Calculated properties

DD-RSH-CAM run on lanthanum orthoniobate (LaNbO4) [I41/amd] finished: computed bandgap = 7.4 eV; vs lab value: LaNbO4 (monoclinic fergusonite, C2/c): band gap = 4.35 eV (powder, UV-vis diffuse reflectance)
WC run on silicon(IV) oxide (SiO2) [P6322] finished: computed bandgap = 5.9 eV; vs lab value: SiO2 (hexagonal, P3121): band gap = 8.9 eV (direct)
DFT (r2SCAN) run on V3Ga [Pm-3n], on the lattice of Nb3Ga finished: average nearest-neighbour interatomic distance = 2.658 angstrom, ⟨d⟩ from the V site to its 14 NNs = 3.000 angstrom
GW (G0W0@r2SCAN) run on ordered Mg0.5Cd0.5Te [P-4m2] finished: computed direct gap E_g,dir = 2.695 eV
MACE-MPA-0 (machine-learned potential) run on antiperovskite ZnCo3N finished: volume per atom = 10 A^3/atom
DFT-LDA run on KNaCd2BiAs [Imm2] (remark: doubtful: it includes the strain energy of another functional's geometry) finished: ΔH_f = -0.3 eV per atom
rVV10 run on Mg2ScAl [P4/mmm] finished: computed bandgap = 0.0 eV
r2SCAN-L run on L10 VIr [P4/mmm] finished: volume per atom = 14 A^3/atom; vs lab value: volume = 13.79 Å³/atom (diffraction)
r2SCAN+D3(BJ) run on Au2AgZn [R-3m] finished: ΔH_f = -0.1 eV per atom
DFT-LDA run on Ge3Sn3Se2Te4 [C2/m] finished: volume per atom = 26 A^3/atom
PET-MAD-S 1.6 (machine-learned potential) run on Ga2Al2N3P [Cmm2], (001)-plane biaxial strain: +0.5% (remark: without LO-TO splitting) finished: highest-frequency Γ mode without LO–TO splitting = 627 cm^-1
rev-vdW-DF2+SOC run on L12 Co3Pt finished: average DOS within approximately ±0.4 eV of the Fermi level = 1.227 states/eV per atom, maximum site-projected spin moment = 1.662 μB, magnitude of the largest atomic orbital magnetic moment = 0.076 μB
DFT-LDA run on magnesium carbodiimide (MgCN2) [R-3m], (0001)-plane biaxial strain: -1% finished: volume per atom = 10 A^3/atom
r2SCAN+SOC run on ordered CaIn0.5Ga0.5N [P4mm] finished: volume per atom = 17 A^3/atom
LDA+SOC run on Li2MgZnAs2 [P-4m2] finished: hole effective mass (harmonic mean over directions) = 0.197 m₀
hybrid DFT (HSE06) run on ordered Cs0.5Rb0.5CdP [P4mm] (remark: doubtful: it includes the strain energy of another functional's geometry) finished: ΔH_f = -0.4 eV per atom
DFT (r2SCAN) run on KNaNb2O6 [Pm], -2.25% biaxial strain in the (001) plane finished: volume per atom = 13 A^3/atom
DFT (r2SCAN) run on Cs2MgC2O6 [R-3m] (remark: doubtful: it relaxed to a cell whose proportions differ from the given one's by over 8%) finished: hole effective mass (harmonic mean over directions) = 1.973 m₀
HSE06+D3 run on Cu2GeCl6 [R-3] finished: computed direct gap E_g,dir = 2.096 eV
hybrid DFT (HSE06) run on barium trisulfide (BaS3) [P-421m] finished: computed bandgap = 2.5 eV; vs lab value: BaS3 (P-421m): band gap = 2.51 eV (nanostructure, diffuse reflectance)
MACE-MPA-0 (machine-learned potential) run on Al2BiSbTe4 [P2/m], under an applied pressure of 3 GPa finished: volume per atom = 27 A^3/atom
DFT (r2SCAN) run on YHfB4 [P6/mmm] finished: ρλ figure of merit for c-axis transport = 15.55 10⁻¹⁶ Ω m²
DFT (PBEsol) run on ordered In0.2Al0.8P [Imm2], shear strain of +6.75% between the [100] and [001] directions finished: strain-induced change in total energy = 16.84 meV/atom, tangential stress = 3.749 GPa
DFT (r2SCAN) run on K2SeCl4 [I4/mmm] (remark: doubtful) finished: electron band mass = 0.82 m₀
DFT (PBEsol) run on WMo2Ta [P4/mmm], using the WMo2Cr cell parameters finished: average DOS within approximately ±0.2 eV of the Fermi level = 0.431 states/eV per atom, mean carrier speed at the Fermi energy = 8.045 10⁵ m/s
PBEsol+SOC run on Ti3NiCu8 [P-3m1] finished: average DOS within approximately ±0.4 eV of the Fermi level = 0.718 states/eV per atom
DFT (r2SCAN) run on Mg2Sc2MoWO8 [C2/m], at 5 GPa (remark: not the ground state) finished: lowest zone-center optical phonon frequency (negative if imaginary) = -284.0 cm^-1
HISS run on HfAl2Mn3 [P4/mmm] finished: computed bandgap = 0.0 eV
MACE-MPA-0 (machine-learned potential) run on Rb2SeBr4I2 [C2/m] finished: ΔH_f = -1.0 eV per atom
DFT (r2SCAN) run on RbNaTeCl6 [P312], uniaxially strained by -1.2% along [1-100] finished: volume per atom = 33 A^3/atom
DFT (PBEsol) run on SrAuSi [Pmma] finished: lowest zone-center optical phonon frequency (negative if imaginary) = 48.85 cm^-1, λ_ep = 0.328, electron mean free path λ (300 K) = 9.728 nm
DFT (r2SCAN) run on MgGeAsP [I212121] finished: ΔH_f = -0.4 eV per atom